DFT results

When monoclinic InGa3N3Sb in Cm ((001) biaxial strain, ε = +2.4%) is calculated with DFT (r2SCAN), the calculated energy gap is 0.00 eV.

We ran PBEsol+DMFT on Cu6SnO8 in Fm-3m (at 6 GPa) and found that its calculated energy gap is 2.15 eV.

We ran PBEsol+DMFT on monoclinic Ag2Cu2CrTe4 in C2/m (at the lattice parameters of Na2Cu2CrTe4) and found that its calculated energy gap is 0.00 eV.

We ran hybrid DFT (HSE06) on hexagonal-diamond germanium in P63/mmc and found that its calculated energy gap is 0.35 eV.

When tetragonal CaPt2GaPb in P4/nmm (-2.4% biaxial (001) strain at constant perpendicular cell length) is calculated with DFT (PBEsol), the calculated energy gap is 0.00 eV.

When monoclinic Pd3IrGe4 in C2/m (at the lattice parameters of Co3IrGe4) is calculated with hybrid DFT (HSE06), the calculated energy gap is 0.00 eV.

When tetragonal XeF4 (xenon tetrafluoride) in I4/m (P = 4 GPa) is calculated with GLLB-SC, the calculated energy gap is 5.12 eV.

We ran hybrid DFT (HSE06) on tetragonal HfAlPd6 in P4/mmm and found that its calculated energy gap is 0.00 eV.

When rhombohedral Y4SeS2 in R-3m is calculated with vdW-DF3-opt1, the calculated energy gap is 0.00 eV.

When 1T-platinum(IV) sulfide in P-3m1 (+4.5% [11-20]/[0001] shear strain) is calculated with optB88-vdW, the calculated energy gap is 0.43 eV. Experimentally, unstrained PtS2 (P-3m1) has a band gap of 0.7 eV (powder, quoted from Hulliger).

When La2PdPtIn2N2 in P21/m is calculated with DFT (r2SCAN), the calculated energy gap is 0.00 eV.

When hexagonal BaCaAsH in P63mc (at the lattice parameters of BaCaPH) is calculated with PBEsol+D3, the calculated energy gap is 1.58 eV.

We ran HSEsol on trigonal Mg4ZnHgAs4 in P3m1 (under uniaxial strain of -1.5% in the [0001] direction) and found that its calculated energy gap is 0.61 eV.

We ran hybrid DFT (HSE06) on rhombohedral BiSc3O6 in R-3 (at the lattice parameters of YSc3O6) and found that its calculated energy gap is 4.11 eV.

When VTe2 in P63mc (+2.25% biaxial strain in the (0001) plane) is calculated with PBEsol+DMFT, the calculated energy gap is 0.00 eV.

When Ba3BiO in Pm-3m (+1% biaxial strain in the (111) plane) is calculated with hybrid DFT (HSE06), the calculated energy gap is 0.00 eV.

When cubic La6Al2NO in Fm-3m ((110) biaxial strain, ε = -3%) is calculated with PBEsol+D3(BJ), the calculated energy gap is 0.00 eV.

We ran r²SCAN-L on Bi2Sb4Se9 in P-1 and found that its calculated energy gap is 0.29 eV.

We ran DFT (r2SCAN) on Co5NiCu in I4mm and found that its calculated energy gap is 0.00 eV.

When monoclinic HfMnAu6 in C2/m (under uniaxial strain of +3.6% in the [010] direction) is calculated with HISS, the calculated energy gap is 0.00 eV.

When rock-salt yttrium monosulfide is calculated with GW (G0W0 from PBE), the calculated energy gap is 0.00 eV. Experimentally, it has a band gap of 0 eV (a metal, no gap).

When tetragonal MoFeIr2 in P4/mmm is calculated with DFT (LDA), the calculated energy gap is 0.00 eV.

We ran hybrid DFT (HSE06) on L12 TaIr3 in Pm-3m and found that its calculated energy gap is 0.00 eV.

We ran DFT (LDA) on monoclinic C6H12 in P21/c (P = 3 GPa) and found that its calculated energy gap is 6.42 eV.